r²SCAN run on silver copper gallium oxide (Ag9Cu8Ga21O36) (P-3m1) finished: volume = 11.6 Å³/atom
r²SCAN run on GaAsH2Br2 (C2221) finished: volume = 25.7 Å³/atom
r²SCAN run on intermetallic OsRhAl2 (I4/mmm) finished: volume = 13.3 Å³/atom
r²SCAN run on AsPO4 (P21) finished: volume = 12.9 Å³/atom; vs experimental value: AsPO4 (Pnma): volume 12.71 Å³/atom (diffraction)
r2SCAN+rVV10 run on cesium rubidium palladium carbide (CsRbPdC2) (Pmn21) finished: volume = 27.3 Å³/atom
r2SCAN+rVV10 run on Na2Ge3O7 (Cmc21) finished: volume = 14.9 Å³/atom
r2SCAN+rVV10 run on europium chloride (EuCl5) (Cmmm) finished: volume = 27.5 Å³/atom
r²SCAN run on Mg3Ir2H3 (P3m1) finished: volume = 12.0 Å³/atom
r2SCAN+rVV10 run on CaBr2·H2O (Imm2) finished: volume = 17.3 Å³/atom
r²SCAN run on intermetallic Zr6OsPb2 (P-62m) finished: volume = 22.6 Å³/atom
r²SCAN run on NaBaNiGa (Cmcm) finished: volume = 32.0 Å³/atom
r2SCAN+U+rVV10 run on cesium manganese chromium bromide (CsMnCrBr6) (R3) finished: volume = 30.6 Å³/atom